Computed values

Formula, Symmetry, Case, Method, Remark, Result, observed
GaZn3TlO6, R3m, -, r2SCAN, -, "aa component of the lattice thermal conductivity tensor at 300 K (BTE with r2SCAN force constants) 19.76 W/(m·K); b-axis κl at T = 300 K obtained by solving the BTE with the r²SCAN functional 19.76 W/(m·K); lattice thermal conductivity along the c axis at 300 K (BTE, r2SCAN) 10.01 W/(m·K); thermal-conductivity-weighted median phonon mean free path at 300 K from r2SCAN BTE calculations 96.9 nm; direction-averaged phonon thermal conductivity of the isotopically pure crystal at 300 K from the Boltzmann transport equation with r2SCAN 16.90 W/(m·K); proportion of heat-carrying phonon scattering due to four-phonon interactions in an r2SCAN BTE calculation at 300 K 7.8 %", -
AgPt, P-6m2, -, r2SCAN, -, cell volume per atom 16.1 Å^3/atom, -
SnZnTb, P63/mmc, -, r2SCAN, -, intermediate-to-maximum principal plasma frequency ratio 1; solar-weighted absorptance of a planar surface 48 %; visible light transmittance of a film 10 nm thick 21 %; plasmonic figure of merit −ε′/ε″ at 800 nm 0.00; 800 nm reflectivity 54 %; difference in %R between polarizations (λ = 800 nm) 5 points, -
Bi2ZnTi4, I4/mcm, -, r2SCAN, -, mass per unit volume 7.92 g/cm3; energy relative to competing phases -10 meV/atom; cohesive energy of the solid 3.81 eV per atom; total density of states (TDOS) at EF 0.62 per eV per atom, -
Nb3NaO8, Pmmn, -, r2SCAN, -, magnetic moment per atom 0.00 μ_B/atom, -
CuLaS2, P21/c, -, DD-r2SCANH with spin-orbit coupling, -, "DD-r²SCANH direct–fundamental gap difference Eg,dir − Eg 0.00 eV", -
AuGe, P63/mmc, -, "r2SCAN, with independent particles", -, Im(ñ) of the film at 248 nm 1.83; n_film(248 nm) 1.25, -
SnKAs, P63mc, -, "r2SCAN, for one domain at 0 K", -, absolute c-axis piezoelectric strain coefficient d33 0.8 pC/N, -
TaNaN2, Fd-3m, -, "MPB, on r2SCAN with the gap of HSE06", -, shortest wavelength with anomalous dispersion in a waveguide 1522 nm, -
MoVB2, Amm2, spin-orbit: if heavy, r2SCAN with the coupling to phonons, -, "r2SCAN electronic specific heat coefficient γ, including any spin-orbit correction 6.42 mJ/(mol K²)", -
YbMg2Bi2, P-3m1, -, r2SCAN, without scattering by electrons, "aa component of the lattice thermal conductivity tensor at 300 K (BTE with r2SCAN force constants) 3.41 W/(m·K); b-axis κl at T = 300 K obtained by solving the BTE with the r²SCAN functional 3.41 W/(m·K); lattice thermal conductivity along the c axis at 300 K (BTE, r2SCAN) 4.57 W/(m·K); direction-averaged phonon thermal conductivity of the isotopically pure crystal at 300 K from the Boltzmann transport equation with r2SCAN 3.84 W/(m·K); r2SCAN Boltzmann-transport lattice thermal conductivity κl along the best-conducting direction at 300 K 4.57 W/(m·K)", "thermal conductivity 2.8 W/(m K) (polycrystal, 95% dense, 295 K, less the electrons' part, laser flash)"
InSbSe4, P2/m, -, G₀W₀@r2SCAN, -, G0W0 band narrowing at the Fermi level (r2SCAN starting point) -16 %; G0W0 occupied bandwidth (r2SCAN starting point) 6.10 eV; Z(EF) from r2SCAN-based G0W0 0.682, -
AlInSb2, P-4m2, -, HSE06, -, theoretical energy gap 1.17 eV, -
Sb2AsS2, C2/m, carriers: electrons, "HSE06 with spin-orbit coupling where it matters, at 300 K", -, density of states effective mass for electrons mde with the HSE06 hybrid functional 0.44 mₑ, -
Co2As2O5, P-1, -, r2SCAN+U, -, "mean free path at which the normalized cumulative κph reaches 0.5 at 300 K in r²SCAN+U BTE calculations 38.5 nm; Γ_4ph/Γ_total of heat-carrying phonons at 300 K (r2SCAN+U, BTE) 14.8 %", -
UPt6Cu, P4/mmm, -, r2SCAN, -, magnetic moment per atom 0.00 μ_B/atom, -
NaErTi2O6, Pmn21, "gap: HSE06, wavelength: 589, thickness: 500", "an independent-particle absorption spectrum (r2SCAN, shifted to HSE06's gap)", 4f levels left out, theoretical absorption onset relative to the band gap 0.09 eV; optical constant n at 589 nm 2.29; birefringence at 589 nm 0.073, -
Hf2CuSi4, Cmcm, (101) surface, r2SCAN+rVV10, -, work function Φ 4.33 eV, -
Ga3LaBaO7, Cmm2, -, HSE06, -, theoretical energy gap 5.12 eV, -
RbCs6P, C2/c, -, r2SCAN, -, mass per unit volume 1.94 g/cm3; energy relative to competing phases 16 meV/atom; cohesive energy of the solid 1.17 eV per atom; total density of states (TDOS) at EF 0.63 per eV per atom, -
Pd2Mg, Pnma, -, r2SCAN, -, formation energy -0.59 eV per atom, -
TiCu4Te4, I-42m, -, r2SCAN, -, bulk modulus B 57 GPa, -
GaV2O4, I41/amd, -, r2SCAN+U, -, shear modulus 73 GPa; Young modulus 195 GPa, -
cubic antiperovskite TlTi3N, -, "wavelength: 633, thickness: 10", PBEsol, -, colour coordinate b* -2; C* 5; solar-weighted absorptance of a planar surface 46 %; visible light transmittance of a film 10 nm thick 14 %; photon-energy span of the hyperbolic band 0.00 eV; difference in %R between polarizations (λ = 633 nm) 0 points, -